Computed values

[HISS] alpha-PbO2-type SnO2, Y_Sn center, sublattice concentration 1/8: calculated widest gap in the density of states around EF = 3.009 eV, calculated gap between the highest occupied and lowest unoccupied levels = 0.615 eV, total spin moment ms of the cell = 1 μ_B, maximum local spin moment = 0.440 μ_B [measured: SnO2 (Pbcn): band gap 3.74 eV (film, optical transmission)]
[DFT-PBEsol] zinc-blende GaAs in F-43m, Cl_As center, sublattice concentration 1/27 (remark: doubtful): substitutional energy = 0.85 eV
[DFT-PBEsol] P4 V1(001) surface in C2/c, film thickness 10.8 Å: E_surf = 1.12 J m⁻²
[DFT-HSE06] Cd3 S7 Zn4 in Cm, V_Cd[0] center (site 1 of 3), 28-atom supercell, elemental reference states (remark: doubtful: it includes the strain energy of another functional's geometry): formation enthalpy = 5.06 eV
[DFT-PBEsol] MoNiCu in P-6m2: average volume per atom = 12.2 A^3/atom
[DFT-PBEsol] In3GaP3As in Amm2, Hg substituting for Ga, 1 in 4: substitutional energy = 1.41 eV
[DFT-HSE06] ordered Ta0.2Nb0.8(001) surface in I4/m, film thickness 9.8 Å: calculated E_gap = 0.00 eV
[DFT-PBEsol] Ag2 Rb2 Se2 Te2 Zr1 in C2, Te_Ag[0] center (site 2 of 2), 36-atom supercell, elemental reference states: formation enthalpy = 1.56 eV
[BEEF-vdW] O8 Ta2 Zn3 in C2/c (remark: doubtful: it includes the strain energy of another functional's geometry): ΔEf = -2.24 eV per atom
[DFT-r2SCAN] BaSr2Ca4 in P3m1, neutral Sr-on-Ba antisite, 28-atom cell: density of electronic states g(E) within roughly 0.4 eV on either side of the Fermi level = 1.278 states/eV per atom
[DFT-r2SCAN] La3 Ni1 Si3(010) surface in Imm2, film thickness 8.7 Å: average nearest-neighbour interatomic distance = 2.633 Å, distance between the top and bottom atomic planes of the slab = 6.969 Å, closest atom–atom distance = 2.250 Å
[DFT-r2SCAN] Cd4ZnS4Te in R3m, Al substituting for Cd (site 4 of 4), 1 in 16: substitutional energy = 0.11 eV
[DFT-HSE06] Ag2PdSn in P-6m2, (11-20) surface, 9.0 Å film: density of electronic states g(E) within roughly 0.2 eV on either side of the Fermi level = 0.335 states/eV per atom
[r²SCANh] rock-salt CdS in Fm-3m, C substituting for S, 1 in 16 (remark: doubtful: the moment doesn't fit the electron count, so bands are partly filled on this k-mesh): calculated widest gap in the density of states around EF = 0.569 eV, calculated gap between the highest occupied and lowest unoccupied levels = 0.000 eV, total spin moment ms of the cell = 1.498 μ_B, maximum local spin moment = 0.505 μ_B [measured: undoped CdS (wurtzite, P63mc): band gap 2.58 eV (exciton reflectance)]
[HISS] spinel CdIn2O4 in Fd-3m, Co substituting for In, 25% Co: calculated widest gap in the density of states around EF = 3.871 eV, calculated gap between the highest occupied and lowest unoccupied levels = 3.871 eV
[SCAN+rVV10] Al2 C3 In1 N3 Si3 in P31m: electron effective mass = 0.37 m_0